First-principles data

PBE+D3 predicts that GaAl2P3 in P3m1 has a computed E$_g$ (direct) of 2.057 eV.
LDA predicts that rhombohedral AgSbSSe in R3m, no. 160 has a harmonic average of the effective mass of holes over crystal directions of 0.167 m0.
PBEsol gives Ni4ZnPb in P-6m2 (remark: doubtful) a near-Fermi-level density of states (DOS, window half-width ≈ 0.2 eV) of 0.690 states/eV per atom.
r²SCAN predicts that orthorhombic strontium titanate (SrTiO$_3$) in Amm2, no. 38 (uniaxial [100] strain of +0.8%) has a lowest zone-centre optic mode frequency (negative when imaginary) of -121.7 cm^-1, an orientationally averaged electronic relative permittivity ε$_r$,∞ of 5.559 and a mean long-wavelength refractive index of 2.358. Measurements on unstrained SrTiO3 (cubic perovskite, Pm-3m) find a refractive index of 2.38 (single crystal, n0). Measurements on unstrained SrTiO3 (perovskite, Pm-3m) find an electronic permittivity of 5.2.
PET-OMAD-S (machine-learned potential) predicts that GeSi5 in P3m1 has a G$_H$ of 48.84 GPa, a polycrystalline Young's modulus (Hill) of 122.7 GPa, a stiffness matrix element C11 of 156.5 GPa, a stiffness matrix element C12 of 52.11 GPa, a stiffness matrix element C13 of 43.48 GPa and a stiffness matrix element C33 of 165.1 GPa.
optB88-vdW gives trigonal Al$_2$InBP$_4$ in P3m1, no. 156 a lowest zone-centre optic mode frequency (negative when imaginary) of 59.31 cm^-1.
MACE-MPA-0 (machine-learned potential) gives FeInO3 in R32 (remark: not the ground state; without LO-TO splitting) a highest Γ-point phonon frequency of 566 cm^-1.
mBJ predicts that orthorhombic ZrGeSi$_2$O$_8$ in Imm2, no. 44 has a computed E$_g$ (direct) of 4.388 eV.
rev-vdW-DF2 gives trigonal Ti$_2$ZrN$_3$ in P$\bar{3}$m1, no. 164 (uniaxial [0001] strain of +1.5%) a near-Fermi-level density of states (DOS, window half-width ≈ 0.2 eV) of 0.375 states/eV per atom, a strain-induced change in total energy of 2.451 meV/atom and a σ (uniaxial, tension positive) of 5.105 GPa.
SevenNet-0 (machine-learned potential) predicts that monoclinic Sc$_4$N$_3$F$_3$ in C2, no. 5 has an average volume per atom of 13 A^3/atom.
PBE+D3(BJ) gives an isolated sheet of AlInCdSe$_4$ (in the unit cell of CdInAlS$_4$) (remark: doubtful) a VBM depth below vacuum of 4.5 eV.
r²SCAN gives fluorite cadmium fluoride in Fm$\bar{3}$m, no. 225 (pressure: 4 GPa) a computed E$_g$ of 3.8 eV. In the lab, CdF2 (Fm-3m) at ambient pressure shows a band gap of 8.0 eV (approximate).
PBE gives orthorhombic Co$_5$IrMoTa in Amm2, no. 38 ((001) plane strained biaxially by +3%) an average volume per atom of 13 A^3/atom.
PBE gives tetragonal Sn$_3$Si in P$\bar{4}$m2, no. 115 ((100) plane strained biaxially by -3%) an average volume per atom of 31 A^3/atom.
SevenNet-l3i5 (machine-learned potential) predicts that cubic AlRu$_2$Mo in Fm$\bar{3}$m, no. 225 has a polycrystalline longitudinal sound velocity of 5.992 km/s, a transverse wave speed c$_T$ in a polycrystalline solid of 2.598 km/s and a Debye temperature from elastic constants of 359.6 K.
PET-OMAD-S (machine-learned potential) predicts that rhombohedral PbIr in R$\bar{3}$m, no. 166 has a ΔH$_f$ of 0.6 eV per atom.
optB88-vdW predicts that monoclinic WTiO$_5$ in Pm, no. 6 (remark: doubtful: it includes the strain energy of another functional's geometry) has a ΔH$_f$ of -2.7 eV per atom.
LDA predicts that monoclinic Ge$_8$S$_3$Se$_4$Te in Pm, no. 6 (remark: doubtful: it includes the strain energy of another functional's geometry) has a ΔH$_f$ of -0.2 eV per atom.
PBEsol gives PdSn4 in Ccce (-0.5% uniaxial strain along [001]) an average volume per atom of 24 A^3/atom. Experimentally, unstrained PdSn4 (Ccce) has a volume of 23.55 Å³/atom (diffraction).
LDA gives rock-salt ScP in Fm-3m an average volume per atom of 18 A^3/atom. Measurements on it find a volume of 18.74 Å³/atom (diffraction).
PBEsol predicts that Ta3NbSe16I2 in F222 (-1% uniaxial strain along [001]) has a longest Ta–neighbour distance in the first coordination sphere of 2.704 Å and an average transverse strain of 0.147 %.
vdW-DF-cx gives monoclinic Al$_2$In$_4$N$_3$P$_3$ in Cm, no. 8 a near-Fermi-level density of states (DOS, window half-width ≈ 0.4 eV) of 0.108 states/eV per atom.
PET-OMAD-S (machine-learned potential) gives α-NaH$_2$N (uniaxial [001] strain of +3%) an average volume per atom of 12 A^3/atom. In experiments on unstrained NaH2N (Fddd), the volume is 11.79 Å³/atom (diffraction).
HSE06@PBE predicts that olivine-type CdLiPO$_4$ has a computed E$_g$ (direct) of 5.131 eV.
vdW-DF-cx predicts that 3C-silicon carbide (under uniaxial strain of +3% in the [110] direction, other dimensions fixed) has an effective mass of electrons of 0.30 m0. Measurements on unstrained SiC (zincblende, F-43m) find an electron mass of 0.31 m_e.
PBE0 predicts that NiAs-type manganese selenide in P6$_3$/mmc, no. 194 ((0001) plane strained biaxially by +2%) has a computed E$_g$ of 2.7 eV. Experimentally, unstrained MnSe (NaCl type, Fm-3m) has a band gap of 2.5 eV.
PBE predicts that A15 trimolybdenum silicide in Pm$\bar{3}$n, no. 223 has an average volume per atom of 15 A^3/atom. Experiment gives it a volume of 14.61 Å³/atom (diffraction).
r²SCAN predicts that zinc-blende GaAs in F-43m has an average volume per atom of 23 A^3/atom. In the lab, GaAs (F-43m) shows a volume of 22.59 Å³/atom (diffraction).
PBE gives an isolated sheet of HfSSe a VBM depth below vacuum of 5.8 eV.
PBEsol predicts that NdPd2Si2 in I4/mmm, #139 (+0.8% biaxial strain in the (001) plane) has a net magnetization of 0.7 Bohr magnetons per atom.
WC gives trigonal Hg$_2$SSe in P3m1, no. 156 (-3% biaxial strain parallel to (0001), zero out-of-plane strain) a computed E$_g$ of 0.0 eV.
PBE gives orthorhombic Ti$_2$TaHfSi$_4$ in Pmm2, no. 25 (pressure: 9 GPa) an average volume per atom of 15 A^3/atom.